Calculated properties

YSc₂ZnN (space group P4/mmm) was studied in r²SCAN, where its cell volume per atom equals 18 Å^3/atom. Within PBEsol, Co₂O (space group P3̄1m) is found to have a cell volume per atom of 10 Å^3/atom. Mg2LaAs2 (space group P-3m1) (+1.5% biaxial strain in the (0001) plane) was studied in mBEEF, where its cell volume per atom equals 24 Å^3/atom. VNi₇Ge₂ (space group I4/mmm) (at a pressure of 2 GPa) was studied in PBEsol, where its cell volume per atom equals 12 Å^3/atom. Cd2FeHgTe4 (space group Pmm2) (+1.5% uniaxial strain along [010]) was studied in r²SCAN, where its cell volume per atom equals 34 Å^3/atom. SbNS₂Cl₆ (space group Immm) (at a pressure of 2 GPa) was studied in HSE06+D3, where its cell volume per atom equals 24 Å^3/atom. In experiments on SbNS2Cl6 (Immm) at ambient pressure, the volume is 26.22 Å³/atom (diffraction). CuGeSiP₃ (space group Cm) (-1.5% equibiaxial strain in (100)) was studied in r²SCAN, where its cell volume per atom equals 18 Å^3/atom. Within PBEsol, β1-K₂ThF₆ is found to have a cell volume per atom of 16 Å^3/atom. Li4HF3 (space group Pm-3m) (+0.75% uniaxial strain along [111]) was studied in PET-MAD-S 1.6+D3(BJ) (machine-learned potential), where its cell volume per atom equals 8 Å^3/atom. Nb₃Si₅C₈ (space group P3m1) (under uniaxial strain of +2.4% in the [11̄00] direction) was studied in PBEsol, where its cell volume per atom equals 12 Å^3/atom. CdAl₂Te₄ (space group P4̄2m) was studied in PBEsol, where its cell volume per atom equals 32 Å^3/atom. Within r²SCAN, Ag2GeSTe2 (space group Cmc21) (+1.6% uniaxial strain along [100]) is found to have a cell volume per atom of 28 Å^3/atom.